Relaxed structures from a DFT study of Sr on Sc's site in Sc2O3 (Ia-3)

They can include metastable forms and reference structures, such as a clean host or a free molecule. Learned potentials proposed many of the starting structures, and made any amorphous part.

A periodic cell (O48Sc31Sr, charge -1), relaxed in r2SCAN:
80
Lattice="0 0 -9.8336 0 9.8336 0 9.8336 0 0" pbc="T T T"
Sr 0.013 0.014 -9.815
Sc 4.918 0 -9.829
Sc 0.003 4.913 -9.828
Sc 4.919 4.917 -9.831
Sc 7.369 7.018 -9.789
Sc 2.497 7.669 -9.802
O 3.477 1.272 -8.892
O 6.281 3.636 -8.891
O 1.404 6.141 -8.89
O 8.288 8.453 -8.69
O 0.94 3.474 -8.553
O 5.843 6.288 -8.524
O 4.044 8.433 -8.535
O 6.145 0.938 -8.428
O 8.689 1.556 -8.44
O 3.628 3.978 -8.442
O 8.542 5.795 -8.429
O 1.387 8.686 -8.272
Sc 4.89 2.445 -7.726
Sc 9.807 7.335 -7.663
Sc 2.105 4.889 -7.382
Sc 7.011 4.9 -7.368
Sc 2.822 9.792 -7.362
Sc 7.669 0.028 -7.332
Sc 9.794 2.469 -7.007
Sc 4.936 7.373 -7.006
O 1.275 0.937 -6.355
O 8.529 3.994 -6.281
O 3.632 5.843 -6.315
O 6.201 8.894 -6.273
O 3.98 1.382 -6.204
O 5.843 3.514 -6.198
O 0.939 6.279 -6.192
O 8.895 8.432 -6.142
O 1.386 3.627 -5.851
O 8.432 1.294 -5.789
O 6.32 6.203 -5.837
O 3.549 8.527 -5.836
Sc 0.001 0 -4.913
Sc 4.919 0 -4.91
Sc 2.447 2.103 -4.942
Sc 7.372 2.824 -4.893
Sc 0.001 4.917 -4.91
Sc 4.918 4.917 -4.912
Sc 2.463 7.01 -4.93
Sc 7.39 7.732 -4.883
O 6.29 1.306 -3.983
O 3.514 3.63 -3.987
O 8.45 6.21 -3.97
O 1.402 8.54 -4.035
O 0.939 1.401 -3.687
O 3.637 0.939 -3.551
O 8.898 3.552 -3.629
O 3.994 6.319 -3.626
O 5.859 8.449 -3.619
O 6.203 3.992 -3.509
O 1.308 5.842 -3.541
O 8.563 8.897 -3.475
Sc 4.898 2.461 -2.818
Sc 0.042 7.367 -2.811
Sc 7.022 0.041 -2.459
Sc 2.825 4.934 -2.457
Sc 2.167 9.804 -2.492
Sc 7.731 4.943 -2.441
Sc 0.03 2.496 -2.16
Sc 4.949 7.387 -2.099
O 8.457 1.139 -1.54
O 1.295 4.038 -1.397
O 6.21 5.857 -1.381
O 1.138 8.285 -1.375
O 3.691 8.894 -1.397
O 5.797 1.402 -1.29
O 3.993 3.547 -1.3
O 8.897 6.352 -1.268
O 1.56 1.385 -1.141
O 8.433 3.689 -0.934
O 3.555 6.2 -0.932
O 6.357 8.561 -0.934
Sc 7.336 2.164 -0.022
Sc 2.471 2.819 -0.035

A periodic cell (O48Sc31Sr, charge +1), relaxed in r2SCAN with forces of up to 0.11 eV/Å left:
80
Lattice="0 0 -9.8336 0 9.8336 0 9.8336 0 0" pbc="T T T"
Sc 7.276 2.171 -9.751
Sc 9.825 4.852 -9.818
Sc 7.408 7.086 -9.799
Sc 2.681 7.555 -9.589
Sr 0.412 0.401 -9.377
O 3.423 1.262 -8.881
O 6.293 3.625 -8.868
O 1.397 6.073 -8.914
O 8.41 8.553 -8.795
O 0.941 3.406 -8.558
O 8.53 5.798 -8.463
O 5.875 6.305 -8.53
O 4.13 8.437 -8.507
O 6.076 0.913 -8.448
O 8.593 1.636 -8.37
O 3.658 3.996 -8.43
O 1.506 8.567 -8.249
Sc 4.871 2.45 -7.692
Sc 9.803 7.315 -7.713
Sc 7.658 0.007 -7.369
Sc 2.104 4.87 -7.357
Sc 7.022 4.903 -7.356
Sc 2.881 9.775 -7.296
Sc 4.953 7.332 -6.971
Sc 9.769 2.517 -6.945
O 1.263 0.917 -6.441
O 8.526 4.024 -6.25
O 3.618 5.835 -6.306
O 6.198 8.88 -6.284
O 3.988 1.371 -6.186
O 5.847 3.496 -6.192
O 0.934 6.278 -6.196
O 8.889 8.416 -6.22
O 8.439 1.279 -5.786
O 1.386 3.629 -5.832
O 6.307 6.167 -5.843
O 3.556 8.517 -5.797
Sc 2.471 2.118 -4.961
Sc 7.362 7.709 -4.955
Sc 9.825 9.808 -4.975
Sc 7.376 2.803 -4.893
Sc 0.011 4.939 -4.888
Sc 4.913 4.894 -4.911
Sc 2.44 7.008 -4.904
Sc 4.935 9.823 -4.896
O 6.314 1.271 -3.961
O 3.523 3.61 -3.975
O 8.426 6.211 -3.947
O 1.366 8.511 -3.939
O 0.956 1.412 -3.765
O 8.447 8.875 -3.672
O 8.917 3.538 -3.632
O 3.979 6.294 -3.621
O 5.824 8.427 -3.607
O 3.652 0.928 -3.527
O 6.217 3.973 -3.509
O 1.278 5.882 -3.498
Sc 9.708 7.416 -2.857
Sc 4.937 2.454 -2.812
Sc 2.11 0.071 -2.548
Sc 2.823 4.928 -2.473
Sc 7.016 9.763 -2.506
Sc 7.741 4.892 -2.44
Sc 0.148 2.512 -2.206
Sc 4.901 7.348 -2.096
O 0.062 9.264 -1.662
O 8.933 0.583 -1.627
O 1.305 4.061 -1.398
O 6.246 5.87 -1.39
O 5.959 1.367 -1.313
O 4.061 3.544 -1.298
O 8.954 6.327 -1.269
O 3.371 8.788 -1.301
O 1.69 1.503 -1.211
O 8.476 3.468 -0.996
O 6.235 8.547 -0.951
O 3.579 6.151 -0.915
Sc 4.866 0.032 -0.027
Sc 2.54 2.894 -0.036
Sc 4.982 4.92 -0.003

A periodic cell (O48Sc31Sr, charge +1, atomic moments summing to 1.7 μB), relaxed in r2SCAN:
80
Lattice="0 0 -9.8336 0 9.8336 0 9.8336 0 0" pbc="T T T"
Sc 7.356 7.014 -9.796
Sc 2.511 7.651 -9.805
O 3.47 1.267 -8.903
O 6.276 3.636 -8.894
O 1.407 6.144 -8.892
O 8.273 8.455 -8.681
O 0.931 3.474 -8.569
O 8.678 1.561 -8.457
O 5.842 6.287 -8.533
O 4.031 8.429 -8.545
O 6.143 0.942 -8.426
O 3.622 3.974 -8.449
O 8.54 5.801 -8.433
O 1.377 8.676 -8.275
Sc 4.88 2.457 -7.721
Sc 9.799 7.322 -7.653
Sc 2.115 4.884 -7.377
Sc 7.01 4.899 -7.366
Sc 2.82 9.791 -7.362
Sc 7.65 0.031 -7.323
Sc 9.793 2.475 -7.015
Sc 4.935 7.364 -7.016
O 1.266 0.93 -6.363
O 8.529 3.991 -6.29
O 3.633 5.843 -6.322
O 6.196 8.891 -6.28
O 3.972 1.384 -6.213
O 5.839 3.514 -6.203
O 0.94 6.277 -6.199
O 8.89 8.424 -6.145
O 1.386 3.623 -5.863
O 8.429 1.293 -5.804
O 6.319 6.2 -5.843
O 3.545 8.528 -5.846
Sc 2.458 2.115 -4.955
Sc 4.915 -0.001 -4.92
Sc 7.361 2.821 -4.9
Sc -0.001 4.917 -4.92
Sc 4.915 4.917 -4.918
Sc 2.47 7.011 -4.938
Sc 7.374 7.719 -4.885
Sc 9.832 9.833 -4.92
O 6.286 1.304 -3.992
O 3.51 3.633 -3.996
O 8.446 6.21 -3.974
O 1.401 8.54 -4.034
O 0.942 1.408 -3.694
O 3.635 0.941 -3.558
O 8.892 3.556 -3.639
O 3.992 6.32 -3.635
O 5.859 8.448 -3.626
O 6.198 3.991 -3.516
O 1.302 5.842 -3.548
O 8.566 8.901 -3.475
Sc 4.895 2.47 -2.824
Sc 0.04 7.357 -2.821
Sc 7.012 0.04 -2.477
Sc 2.822 4.936 -2.472
Sc 7.716 4.949 -2.462
Sc 2.182 9.798 -2.515
Sc 0.033 2.512 -2.186
Sc 4.949 7.376 -2.116
O 8.455 1.157 -1.564
O 1.291 4.032 -1.407
O 6.209 5.86 -1.389
O 1.151 8.273 -1.38
O 3.688 8.891 -1.411
O 5.8 1.403 -1.294
O 3.99 3.546 -1.306
O 8.899 6.357 -1.269
O 1.562 1.379 -1.16
O 8.422 3.688 -0.946
O 3.554 6.198 -0.943
O 6.36 8.565 -0.937
Sr 0.001 -0.001 -0.003
Sc 7.319 2.182 -0.033
Sc 2.476 2.821 -0.042
Sc -0.001 4.916 -0.003
Sc 4.915 4.917 -0.003
Sc 4.916 9.832 -0.002

A periodic cell (O48Sc31Sr, atomic moments summing to 0.9 μB), relaxed in r2SCAN:
80
Lattice="0 0 -9.8336 0 9.8336 0 9.8336 0 0" pbc="T T T"
Sc 7.361 7.016 -9.796
Sc 2.503 7.66 -9.808
O 3.472 1.269 -8.901
O 6.278 3.636 -8.896
O 1.404 6.144 -8.895
O 8.277 8.454 -8.688
O 0.933 3.477 -8.566
O 8.685 1.555 -8.456
O 5.841 6.287 -8.532
O 4.035 8.429 -8.545
O 6.142 0.94 -8.431
O 3.624 3.974 -8.449
O 8.539 5.798 -8.434
O 1.378 8.684 -8.279
Sc 4.884 2.451 -7.727
Sc 9.801 7.33 -7.662
Sc 2.109 4.886 -7.383
Sc 7.01 4.899 -7.37
Sc 2.818 9.792 -7.366
Sc 7.658 0.031 -7.332
Sc 9.792 2.47 -7.018
Sc 4.935 7.368 -7.015
O 1.269 0.932 -6.362
O 8.528 3.991 -6.29
O 3.632 5.843 -6.322
O 6.197 8.893 -6.281
O 3.973 1.384 -6.212
O 5.84 3.513 -6.204
O 0.938 6.279 -6.2
O 8.892 8.428 -6.145
O 1.385 3.624 -5.862
O 8.429 1.293 -5.801
O 6.319 6.201 -5.843
O 3.545 8.528 -5.845
Sc 2.451 2.108 -4.951
Sc 4.915 0 -4.919
Sc 9.832 0 -4.92
Sc 7.366 2.821 -4.9
Sc 4.915 4.916 -4.918
Sc 9.832 4.916 -4.919
Sc 2.465 7.011 -4.937
Sc 7.38 7.725 -4.888
O 6.286 1.305 -3.992
O 3.51 3.632 -3.995
O 8.446 6.209 -3.976
O 1.401 8.54 -4.038
O 0.94 1.404 -3.694
O 3.634 0.94 -3.557
O 8.894 3.554 -3.638
O 3.991 6.32 -3.634
O 5.859 8.449 -3.626
O 6.2 3.99 -3.516
O 1.303 5.841 -3.548
O 8.563 8.899 -3.477
Sc 4.896 2.466 -2.824
Sc 0.04 7.362 -2.819
Sc 7.015 0.041 -2.473
Sc 2.821 4.935 -2.468
Sc 7.722 4.945 -2.455
Sc 2.173 9.802 -2.506
Sc 0.031 2.503 -2.177
Sc 4.946 7.382 -2.111
O 8.454 1.149 -1.56
O 1.291 4.035 -1.406
O 6.208 5.859 -1.388
O 1.145 8.278 -1.382
O 3.689 8.894 -1.407
O 5.797 1.403 -1.295
O 3.99 3.545 -1.307
O 8.896 6.356 -1.273
O 1.557 1.381 -1.152
O 8.427 3.689 -0.943
O 3.553 6.197 -0.942
O 6.358 8.563 -0.939
Sr 0 0.002 -0.003
Sc 4.915 0 -0.002
Sc 7.328 2.172 -0.031
Sc 2.471 2.818 -0.042
Sc -0.001 4.916 -0.003
Sc 4.915 4.916 -0.003

A periodic cell (O48Sc31Sr, charge -1), relaxed in r2SCAN:
80
Lattice="0 0 -9.8336 0 9.8336 0 9.8336 0 0" pbc="T T T"
Sc 7.369 2.091 -9.832
O 3.67 1.39 -9.062
O 6.318 3.617 -8.9
O 1.395 6.15 -8.916
O 8.363 8.524 -8.896
O 4.042 8.291 -8.657
O 8.903 1.378 -8.552
O 1.14 8.742 -8.592
O 0.943 3.501 -8.539
O 8.544 5.82 -8.463
O 5.881 6.276 -8.544
O 6.217 0.923 -8.439
O 3.632 4.002 -8.442
Sc 4.928 2.46 -7.736
Sc 9.793 7.34 -7.744
Sc 2.109 4.918 -7.376
Sc 7.016 4.919 -7.378
Sr 2.724 9.832 -7.377
Sc 7.724 9.832 -7.377
Sc 9.791 2.494 -7.011
Sc 4.93 7.375 -7.02
O 8.543 4.016 -6.293
O 3.633 5.833 -6.31
O 6.216 8.908 -6.316
O 1.14 1.091 -6.165
O 5.881 3.559 -6.212
O 0.944 6.335 -6.214
O 8.905 8.454 -6.203
O 4.042 1.542 -6.1
O 8.362 1.309 -5.859
O 6.317 6.218 -5.853
O 1.395 3.684 -5.838
O 3.671 8.442 -5.692
Sc 4.929 0.029 -4.909
Sc 9.786 0.048 -4.886
Sc 2.449 2.15 -4.884
Sc 7.366 2.834 -4.91
Sc 0.007 4.937 -4.917
Sc 4.919 4.919 -4.922
Sc 2.482 7.016 -4.906
Sc 7.37 7.743 -4.922
O 6.325 1.31 -3.956
O 3.526 3.649 -3.966
O 8.431 6.213 -3.987
O 1.377 8.563 -4.024
O 0.931 1.399 -3.564
O 8.907 3.532 -3.622
O 3.993 6.294 -3.619
O 5.865 8.448 -3.626
O 3.624 0.955 -3.496
O 6.207 3.989 -3.52
O 1.291 5.861 -3.515
O 8.529 8.897 -3.513
Sc 4.921 2.46 -2.804
Sc 9.832 7.382 -2.839
Sc 2.099 0 -2.461
Sc 7.012 0.001 -2.46
Sc 2.817 4.916 -2.461
Sc 7.737 4.915 -2.462
Sc 9.831 2.452 -2.083
Sc 4.921 7.373 -2.118
O 8.528 0.939 -1.408
O 1.291 3.97 -1.406
O 6.207 5.842 -1.402
O 0.931 8.436 -1.359
O 3.624 8.879 -1.425
O 5.865 1.388 -1.295
O 3.993 3.538 -1.302
O 8.905 6.301 -1.3
O 3.527 6.185 -0.957
O 6.325 8.525 -0.967
O 1.377 1.272 -0.897
O 8.431 3.621 -0.935
Sc 2.482 2.818 -0.013
Sc 0.008 4.896 -0.006
Sc 4.919 4.914 0.001
Sc 7.365 7 -0.014
Sc 2.449 7.684 -0.04
Sc 4.928 9.806 -0.01
Sc 9.789 9.787 -0.037

A periodic cell (O48Sc31Sr, charge +1), relaxed in r2SCAN with forces of up to 0.13 eV/Å left:
80
Lattice="0 0 -9.8336 0 9.8336 0 9.8336 0 0" pbc="T T T"
Sc 4.949 4.917 -9.831
O 3.685 1.403 -9.092
O 6.315 3.631 -8.899
O 8.415 8.527 -8.908
O 1.378 6.349 -8.84
O 4.019 8.263 -8.682
O 8.812 1.461 -8.602
O 0.941 3.561 -8.57
O 3.628 4.016 -8.458
O 5.896 6.286 -8.537
O 6.199 0.918 -8.436
O 8.554 5.823 -8.441
O 0.784 9.342 -7.937
Sc 4.942 2.487 -7.739
Sc 9.721 7.306 -7.64
Sr 2.95 0.002 -7.374
Sc 7.724 -0.001 -7.376
Sc 2.11 4.916 -7.378
Sc 7.021 4.917 -7.375
Sc 9.721 2.527 -7.113
Sc 4.938 7.345 -7.009
O 0.782 0.488 -6.816
O 8.555 4.009 -6.309
O 3.627 5.812 -6.295
O 6.198 8.913 -6.318
O 5.896 3.548 -6.213
O 0.94 6.27 -6.183
O 8.812 8.372 -6.151
O 4.019 1.572 -6.067
O 1.377 3.484 -5.913
O 6.314 6.202 -5.85
O 8.416 1.307 -5.844
O 3.685 8.432 -5.659
Sc 4.958 0.018 -4.875
Sc 7.38 2.815 -4.912
Sc 0.022 4.892 -4.897
Sc 4.949 4.917 -4.92
Sc 2.495 7.004 -4.885
Sc 7.351 7.691 -4.892
Sc 9.736 9.776 -4.861
Sc 2.564 2.214 -4.804
O 8.473 6.192 -3.971
O 1.376 8.541 -3.965
O 6.349 1.3 -3.948
O 3.55 3.661 -3.946
O 0.953 1.377 -3.732
O 8.911 3.519 -3.633
O 4.011 6.284 -3.62
O 5.886 8.455 -3.619
O 3.65 0.978 -3.454
O 6.226 3.985 -3.519
O 1.306 5.843 -3.504
O 8.554 8.866 -3.487
Sc 4.969 2.466 -2.773
Sc 0.023 7.355 -2.783
Sc 2.12 0.001 -2.46
Sc 7.035 0 -2.459
Sc 2.834 4.916 -2.459
Sc 7.744 4.917 -2.459
Sc 0.023 2.479 -2.135
Sc 4.968 7.367 -2.145
O 3.649 8.856 -1.465
O 8.553 0.968 -1.431
O 1.305 3.991 -1.415
O 6.225 5.848 -1.398
O 5.886 1.378 -1.299
O 4.012 3.55 -1.298
O 8.913 6.312 -1.286
O 0.955 8.456 -1.186
O 1.374 1.291 -0.955
O 3.55 6.173 -0.971
O 6.349 8.532 -0.969
O 8.473 3.641 -0.948
Sc 9.735 0.057 -0.057
Sc 2.565 7.621 -0.113
Sc 7.351 2.143 -0.026
Sc 2.493 2.827 -0.036
Sc 0.021 4.941 -0.02
Sc 7.382 7.016 -0.005
Sc 4.957 9.815 -0.045

A periodic cell (O48Sc31Sr, charge +3), relaxed in r2SCAN with forces of up to 0.51 eV/Å left:
80
Lattice="0 0 -9.8336 0 9.8336 0 9.8336 0 0" pbc="T T T"
Sc 4.945 9.831 -9.81
O 3.701 1.459 -9.117
O 6.322 3.644 -8.923
O 1.39 6.152 -8.908
O 8.331 8.521 -8.873
O 8.932 1.348 -8.575
O 0.944 3.518 -8.609
O 5.847 6.336 -8.583
O 1.077 8.739 -8.61
O 3.638 4.028 -8.466
O 8.53 5.817 -8.496
O 3.916 8.454 -8.545
O 6.238 0.963 -8.421
Sc 4.941 2.498 -7.751
Sc 9.772 7.31 -7.734
Sr 2.493 0.292 -7.548
Sc 2.111 4.883 -7.439
Sc 6.987 4.95 -7.426
Sc 7.723 9.827 -7.408
Sc 9.63 2.684 -7.164
Sc 4.942 7.378 -7.162
O 3.632 5.932 -6.354
O 8.5 4.074 -6.323
O 6.119 8.918 -6.321
O 5.88 3.561 -6.224
O 0.929 6.21 -6.214
O 8.915 8.482 -6.154
O 3.942 1.548 -6.113
O 1.326 3.394 -5.953
O 8.574 1.345 -5.903
O 6.299 6.24 -5.916
O 3.291 8.667 -5.629
O 2.146 9.443 -5.154
Sc 4.965 4.952 -4.951
Sc 4.995 0.152 -4.903
Sc 7.37 2.855 -4.929
Sc 9.799 4.891 -4.902
Sc 2.46 6.804 -4.936
Sc 7.308 7.704 -4.938
Sc 9.582 0.043 -4.76
Sc 2.562 2.228 -4.762
O 6.392 1.314 -4.008
O 3.536 3.724 -3.976
O 8.41 6.176 -4.002
O 1.578 8.634 -4.047
O 0.953 1.354 -3.675
O 3.983 6.316 -3.657
O 5.825 8.487 -3.665
O 8.895 3.506 -3.649
O 6.221 4.003 -3.57
O 1.267 5.902 -3.535
O 8.526 8.845 -3.482
O 3.712 1.032 -3.425
Sc 4.984 2.516 -2.759
Sc 9.741 7.282 -2.762
Sc 7.7 4.894 -2.46
Sc 6.983 0.003 -2.435
Sc 2.821 4.964 -2.433
Sc 2.195 0.112 -2.33
Sc 9.821 2.46 -2.122
Sc 4.91 7.402 -2.13
O 8.529 0.941 -1.455
O 1.287 3.984 -1.465
O 0.966 8.455 -1.467
O 6.196 5.862 -1.43
O 3.64 8.905 -1.371
O 5.89 1.403 -1.299
O 4.001 3.589 -1.331
O 8.88 6.304 -1.303
O 8.447 3.619 -0.965
O 3.528 6.226 -0.958
O 6.312 8.541 -0.973
O 1.365 1.291 -0.888
Sc 2.496 2.87 -0.074
Sc 9.73 9.752 -0.101
Sc 7.377 2.112 -0.021
Sc 0.009 4.909 -0.043
Sc 4.921 4.933 -0.036
Sc 7.349 7.018 -0.035
Sc 2.433 7.701 -0.024

A periodic cell (O48Sc31Sr, atomic moments summing to 0.9 μB), relaxed in r2SCAN with forces of up to 0.16 eV/Å left:
80
Lattice="0 0 -9.8336 0 9.8336 0 9.8336 0 0" pbc="T T T"
O 3.672 1.393 -9.06
O 6.323 3.624 -8.899
O 1.397 6.155 -8.914
O 8.374 8.529 -8.901
O 8.908 1.38 -8.552
O 4.04 8.29 -8.65
O 1.148 8.748 -8.588
O 0.947 3.503 -8.538
O 8.542 5.824 -8.456
O 5.878 6.285 -8.543
O 6.223 0.925 -8.442
O 3.637 4.004 -8.442
Sc 4.938 2.468 -7.756
Sc 9.791 7.335 -7.733
Sr 2.733 0.004 -7.379
Sc 7.725 0.002 -7.378
Sc 2.114 4.915 -7.375
Sc 7.022 4.915 -7.376
Sc 9.793 2.495 -7.015
Sc 4.935 7.363 -7.013
O 8.538 4.012 -6.295
O 3.636 5.838 -6.309
O 6.221 8.902 -6.312
O 1.149 1.085 -6.168
O 5.87 3.544 -6.207
O 0.947 6.333 -6.213
O 8.908 8.45 -6.202
O 4.047 1.546 -6.105
O 8.37 1.305 -5.859
O 6.321 6.206 -5.851
O 1.393 3.682 -5.838
O 3.67 8.446 -5.69
Sc 4.939 0.011 -4.896
Sc 9.788 0.046 -4.881
Sc 2.439 2.159 -4.869
Sc 7.368 2.824 -4.901
Sc 0.005 4.933 -4.913
Sc 4.918 4.918 -4.909
Sc 2.48 7.014 -4.899
Sc 7.379 7.733 -4.919
O 6.327 1.302 -3.955
O 3.528 3.647 -3.964
O 8.434 6.209 -3.98
O 1.384 8.562 -4.01
O 0.933 1.399 -3.568
O 8.906 3.528 -3.623
O 3.994 6.293 -3.617
O 5.874 8.444 -3.623
O 3.627 0.955 -3.5
O 6.209 3.983 -3.519
O 1.29 5.859 -3.514
O 8.536 8.893 -3.513
Sc 4.924 2.46 -2.798
Sc 9.83 7.373 -2.83
Sc 2.11 0.005 -2.457
Sc 7.022 0.001 -2.458
Sc 2.817 4.914 -2.458
Sc 7.732 4.913 -2.46
Sc 0.001 2.458 -2.084
Sc 4.928 7.371 -2.119
O 8.535 0.941 -1.406
O 1.292 3.973 -1.404
O 6.21 5.846 -1.4
O 3.633 8.879 -1.423
O 5.872 1.387 -1.294
O 3.994 3.539 -1.3
O 8.907 6.301 -1.295
O 0.938 8.433 -1.346
O 3.53 6.187 -0.956
O 6.331 8.529 -0.96
O 1.383 1.274 -0.901
O 8.435 3.623 -0.937
Sc 7.377 2.098 0
Sc 2.482 2.821 -0.015
Sc 0.009 4.894 -0.005
Sc 4.919 4.916 -0.006
Sc 7.368 7.003 -0.015
Sc 2.454 7.675 -0.049
Sc 4.938 9.817 -0.017
Sc 9.786 9.804 -0.041

A periodic cell (O48Sc31Sr, charge +2, atomic moments summing to 0.9 μB), relaxed in r2SCAN with forces of up to 0.46 eV/Å left:
80
Lattice="0 0 -9.8336 0 9.8336 0 9.8336 0 0" pbc="T T T"
Sc 4.949 4.915 -9.832
O 3.675 1.396 -9.083
O 6.316 3.634 -8.9
O 8.448 8.541 -8.903
O 1.374 6.363 -8.828
O 4.003 8.281 -8.661
O 8.817 1.463 -8.613
O 0.945 3.573 -8.576
O 3.63 4.016 -8.462
O 5.887 6.302 -8.539
O 6.202 0.922 -8.439
O 8.543 5.817 -8.444
O 0.732 9.346 -7.916
Sc 4.942 2.49 -7.754
Sc 9.708 7.255 -7.612
Sr 2.938 0.003 -7.371
Sc 7.71 0.002 -7.375
Sc 2.124 4.915 -7.377
Sc 7.006 4.917 -7.375
Sc 9.704 2.575 -7.136
Sc 4.939 7.342 -6.998
O 0.724 0.469 -6.845
O 8.543 4.02 -6.31
O 3.63 5.813 -6.291
O 6.201 8.909 -6.315
O 5.885 3.533 -6.21
O 0.944 6.258 -6.176
O 4.009 1.558 -6.088
O 8.814 8.369 -6.142
O 8.452 1.299 -5.852
O 1.373 3.469 -5.923
O 6.316 6.197 -5.85
O 3.676 8.439 -5.665
Sc 4.96 0.004 -4.873
Sc 7.378 2.819 -4.905
Sc 0.028 4.888 -4.884
Sc 4.948 4.919 -4.918
Sc 2.501 6.999 -4.88
Sc 7.352 7.679 -4.884
Sc 2.561 2.22 -4.791
Sc 9.725 9.755 -4.816
O 6.364 1.293 -3.965
O 8.479 6.187 -3.968
O 1.379 8.539 -3.966
O 3.552 3.662 -3.946
O 0.96 1.373 -3.733
O 8.911 3.516 -3.638
O 4.018 6.285 -3.615
O 5.888 8.454 -3.613
O 3.662 0.979 -3.46
O 6.231 3.982 -3.524
O 1.311 5.84 -3.502
O 8.551 8.853 -3.468
Sc 4.974 2.469 -2.774
Sc 0.03 7.345 -2.778
Sc 2.135 0 -2.462
Sc 7.031 0 -2.457
Sc 2.84 4.917 -2.458
Sc 7.745 4.917 -2.458
Sc 0.029 2.489 -2.143
Sc 4.974 7.364 -2.143
O 8.551 0.981 -1.452
O 3.661 8.855 -1.46
O 1.31 3.994 -1.415
O 6.231 5.853 -1.394
O 5.885 1.38 -1.303
O 4.018 3.549 -1.3
O 8.914 6.316 -1.283
O 0.962 8.46 -1.186
O 1.378 1.294 -0.96
O 8.479 3.645 -0.95
O 3.552 6.173 -0.969
O 6.364 8.54 -0.947
Sc 9.726 0.079 -0.105
Sc 2.562 7.617 -0.125
Sc 7.351 2.153 -0.034
Sc 2.498 2.832 -0.041
Sc 0.027 4.944 -0.033
Sc 7.382 7.01 -0.011
Sc 4.957 9.828 -0.045

A periodic cell (O48Sc31Sr, charge +1), relaxed in r2SCAN with forces of up to 0.19 eV/Å left:
80
Lattice="0 0 -9.8336 0 9.8336 0 9.8336 0 0" pbc="T T T"
Sc 0.06 4.843 -9.75
Sc 7.3 7.096 -9.702
Sc 2.559 7.566 -9.675
O 3.462 1.272 -8.897
O 6.307 3.638 -8.898
O 1.435 6.09 -8.822
O 8.287 8.484 -8.674
O 0.966 3.449 -8.558
O 6.135 0.934 -8.464
O 8.697 1.545 -8.479
O 3.654 3.982 -8.463
O 8.529 5.815 -8.478
O 5.834 6.302 -8.52
O 4.05 8.422 -8.525
O 1.39 8.672 -8.3
Sc 4.897 2.448 -7.738
Sc 9.81 7.332 -7.654
Sc 7.659 0.043 -7.35
Sc 2.146 4.868 -7.355
Sc 7.022 4.9 -7.376
Sc 2.81 9.796 -7.363
Sc 9.795 2.449 -7.035
Sc 4.94 7.377 -6.989
O 1.27 0.927 -6.365
O 8.538 3.985 -6.321
O 3.638 5.854 -6.307
O 6.204 8.896 -6.28
O 3.981 1.389 -6.224
O 5.842 3.518 -6.216
O 0.94 6.286 -6.176
O 8.908 8.418 -6.121
O 1.378 3.618 -5.868
O 8.438 1.288 -5.817
O 6.329 6.203 -5.836
O 3.538 8.538 -5.83
Sc 2.46 2.133 -4.989
Sc 4.938 0.009 -4.944
Sc 9.824 0.03 -4.935
Sc 7.366 2.796 -4.947
Sc 0.009 4.881 -4.948
Sc 4.907 4.917 -4.936
Sc 2.487 7.012 -4.93
Sc 7.356 7.742 -4.893
O 6.295 1.306 -3.999
O 3.513 3.639 -4.003
O 8.417 6.186 -3.917
O 1.424 8.562 -3.923
O 0.959 1.439 -3.72
O 8.875 3.523 -3.675
O 3.663 0.969 -3.576
O 1.308 5.821 -3.582
O 4 6.315 -3.623
O 5.836 8.467 -3.615
O 6.185 3.97 -3.536
O 8.55 8.913 -3.496
Sc 0.02 7.355 -3.03
Sc 4.903 2.471 -2.832
Sc 2.237 0.117 -2.59
Sc 7.005 0.058 -2.469
Sc 7.641 4.846 -2.546
Sc 2.828 4.931 -2.467
Sc 0.032 2.522 -2.183
Sc 4.924 7.393 -2.097
O 8.452 1.181 -1.554
O 1.306 4.04 -1.387
O 6.34 5.922 -1.382
O 3.451 8.827 -1.354
O 5.777 1.401 -1.306
O 4.012 3.549 -1.317
O 1.552 1.372 -1.165
O 9.347 6.757 -1.067
O 0.696 7.699 -1.128
O 8.443 3.794 -0.973
O 3.606 6.176 -0.925
O 6.273 8.584 -0.928
Sr 0.013 0.008 -0.01
Sc 4.868 0.025 -0.004
Sc 7.334 2.171 -0.037
Sc 2.497 2.813 -0.05
Sc 4.956 4.894 -0.009
